Simulation summary

We ran SevenNet-l3i5 (machine-learned potential) on a (11-20)-oriented Cs2PtC2 surface in P-3m1 (5.6 Å film) and found that its surface energy per unit area is 0.02 J/m^2.
Measurements on SnSe (orthorhombic (GeS-type, Pnma)) find an ionisation energy of 4.92 eV ((100) face, XPS secondary cut-off). When a two-dimensional structure of orthorhombic SnSe in Pnma (4 layers) is calculated with DFT-LDA, the VBM depth below vacuum is 4.60 eV.
We ran GGA-PBE on PdNiGe in Amm2 and found that its electronic DOS in a window of about ±0.2 eV centered on the Fermi energy is 0.280 states/eV per atom, its Hill shear modulus is 41.89 GPa, its Young's modulus E in the Hill approximation is 115.5 GPa, its Voigt-Reuss-Hill Poisson ratio ν_VRH is 0.379, its longitudinal wave velocity of the polycrystalline aggregate is 4.763 km/s and its polycrystalline transverse sound velocity is 2.105 km/s.
We ran PBEsol+D3(BJ) on a neutral Bi vacancy (next to 6 Ba and 3 Na) in NaBaBi in P31m (27-atom cell, from the pure elements) (remark: doubtful: it includes the strain energy of another functional's geometry) and found that its energy of formation is 4.12 eV.
We ran GGA-PBEsol on an antimony atom occupying a tin lattice site in half-Heusler ScAuSn in F-43m (1 in 8) and found that its lattice parameter a is 6.422 Å, its average bond length at the dopant site (4 nearest neighbors) is 2.809 Å and its volumetric strain based on volume per atom is 0.235 %.
We ran DFT-LDA on InPbTe2 in R-3m and found that its electronic DOS in a window of about ±0.4 eV centered on the Fermi energy is 0.403 states/eV per atom.
Experiment gives Si0.5Ge0.5 (alloy, amorphous) an optical gap of 1.45 eV (film, hydrogenated a-Si,Ge:H, about 50 at.% Ge, glow discharge, Tauc plot). We ran PBE0@PBE on a neutral Si-on-Ge antisite (site 5 of 5) in SiGe in Imm2 (30-atom cell) and found that its calculated width of the largest electronic gap close to E_F is 1.544 eV and its calculated occupied-unoccupied gap is 1.544 eV.
We ran PBE+D3(BJ) on 2H-SnS2 in P-3m1 and found that its volume per atom is 22.6 Å³/atom.